Calculated properties

Formula  Space group  Case  Method  Remark  Result  observed
Hf5AlSiC3  #160  under biaxial strain of +1% in the (0001) plane  DFT (PBEsol)  -  lattice constant a 3.290 Å; lattice constant c 48.90 Å; density 10.69 g/cm³; mean distance to the nearest neighbour 2.385 Å; shortest distance from Al to its first shell of neighbours 2.982 Å; longest distance from Al to its first shell of neighbours 3.290 Å  -
ordered Zr0.5Hf0.5Cu  #51  -  PET-OMat-S (machine-learned potential)  -  lowest optical phonon at the zone centre (negative if imaginary) 55.67 cm⁻¹  -
Y2Mn2O3S3  #115  -  PW91  -  density of states within about 0.2 eV of the Fermi level 0.357 states/eV per atom; spin polarisation near the Fermi level 15.23 %; largest spin moment on one atom 3.440 μB  -
Ti2HfCN2  P3m1  -3% biaxial strain in the (11-20) plane  PET-OMAD-S (machine-learned potential)  -  energy relative to the unstrained cell 31.89 meV/atom; mean in-plane stress, positive in tension -17.58 GPa  -
ordered InTe0.25Se0.375S0.375  #156  -  PBE+D3(BJ)  doubtful: the gap is so narrow that the bands may be crossed or inverted  theoretical smallest direct gap 0.127 eV  -
LiAuTaCl6  #146  uniaxial strain ∥ [1-100]: -1%  rev-vdW-DF2  -  energy relative to the unstrained cell 0.207 meV/atom; uniaxial stress, positive in tension -0.247 GPa  -
15R-SiC  R3m  +1% biaxial strain in the (0001) plane  GFN1-xTB (tight binding)  -  electron effective mass 0.56 electron masses  unstrained SiC (15R, R3m): electron mass = 1 m_e
Fe2SiO4  #121  keeping the Cu2SiO4 lattice  DFT-LDA  -  density of states within about 0.2 eV of the Fermi level 0.861 states/eV per atom; spin polarisation near the Fermi level -46.21 %; largest spin moment on one atom 3.134 μB  unstrained Fe2SiO4 (olivine, Pnma): ordered moment = 3.9 μB (for Fe, Fe II site, neutron diffraction)
PbSnSeTe  R3m  -3.6% biaxial strain in the (0001) plane, other dimensions held  DFT (PBEsol)  without LO-TO splitting  highest zone-center phonon 134 cm⁻¹  -
alpha-GaN  -  -  DFT (PBE)  -  formation energy -0.44 eV per atom  formation enthalpy = -100 kJ/mol, or -0.54 eV/atom
ordered ZnS0.5Se0.5  #156  -  r2SCAN meta-GGA  -  hole mass (harmonic mean over directions) 0.381 m_e  -
Au2AsPO8  C2  -  MACE-MPA-0 (machine-learned potential)  doubtful: it relaxed to a cell whose proportions differ from the given one's by over 8%; without LO-TO splitting  highest zone-center phonon 921 cm⁻¹  -
ordered GaSe0.5S0.5  #160  -  PBE+D3(BJ)  -  volume 22.9 Å³ per atom  -
KBiTe2  #166  -  DFT (PBE)  -  volume 38.0 Å³ per atom  -
WReSe4  #187  -  rev-vdW-DF2  -  magnetic moment 0.07 μB per atom  -
Fe2GaN3  #44  -  SevenNet-0 (machine-learned potential)  -  volume 10.4 Å³ per atom  -
sphalerite ZnTe  -  -  GW (G0W0@PBEsol)  -  theoretical band gap 2.22 eV  band gap = 2.26 eV
RbAg7Co2O6  C2/m  -  PBE+U  -  lattice constant a 10.67 Å; lattice constant b 4.298 Å; lattice constant c 11.34 Å; β of the conventional cell 94.80 °  -
cubic SrSnO3  #221  -  DFT (PBE)  doubtful  static dielectric constant 90.5  SrSnO3 (perovskite, Pnma): static permittivity = 18 (ceramic, 293 K, at 1 MHz)
MnO  I-4m2  +1.5% biaxial strain in the (001) plane, other dimensions held  SevenNet-0 (machine-learned potential)  doubtful: it relaxed to a cell whose proportions differ from the given one's by over 8%  energy relative to the unstrained cell 2.956 meV/atom; mean in-plane stress, positive in tension 2.183 GPa  -
TiVO4  #119  -3% biaxial strain parallel to (110), zero out-of-plane strain  DFT-LDA  -  magnetic moment 0.14 μB per atom  -
In3GaAl2N6  #8  uniaxial strain ∥ [100]: -2%  DFT (PBEsol)  -  volume 12.9 Å³ per atom  -
Nb2CoInS2  #6  -  DFT (PBE)  -  density of states within about 0.2 eV of the Fermi level 0.538 states/eV per atom  -
Fe2IrNi5  I4/mmm  at 4 GPa  DFT (PBE)  -  lattice constant a 5.049 Å; lattice constant c 7.230 Å; density 10.77 g/cm³; mean distance to the nearest neighbour 2.524 Å; shortest distance from Ir to its first shell of neighbours 2.524 Å; longest distance from Ir to its first shell of neighbours 2.540 Å  -
ordered Sn0.5Si0.5C  #156  -  DFT (PBE)  -  hole mass (harmonic mean over directions) 0.459 m_e; shear modulus (Hill average) 114.4 GPa; Young's modulus (Hill average) 276.1 GPa; elastic constant C11 318.2 GPa; elastic constant C12 84.66 GPa  -
WTiS2Se2  #187  -  PBE+D3(BJ)  -  volume 19.1 Å³ per atom  -
YLuSi2O7  #12  -  vdW-DF-cx  doubtful: it includes the strain energy of another functional's geometry  formation energy -3.31 eV per atom  -
LaYLu2O6  Pm  -  DFT (PBE)  -  hole mass (harmonic mean over directions) 1.112 m_e  -
ScBN2  #123  under an applied pressure of 6 GPa  DFT (PBE)  -  volume 9.1 Å³ per atom  -
ordered In0.5Ga0.5P0.75As0.25  #160  uniaxial strain ∥ [0001]: -3%  GFN1-xTB (tight binding)  -  volume 24.1 Å³ per atom  -
CrMoN2  Pmm2  -  MACE-MPA-0 (machine-learned potential)  -  volume 9.1 Å³ per atom  -
Al3As2P  #156  -  GFN1-xTB (tight binding)  -  elastic constant C44 26.41 GPa; Poisson's ratio (Hill average) 0.303; Vickers hardness (empirical estimate) 4.689 GPa; longitudinal speed of sound in a polycrystal 5.708 km/s; transverse speed of sound in a polycrystal 3.037 km/s; elastic Debye temperature 363.2 K  -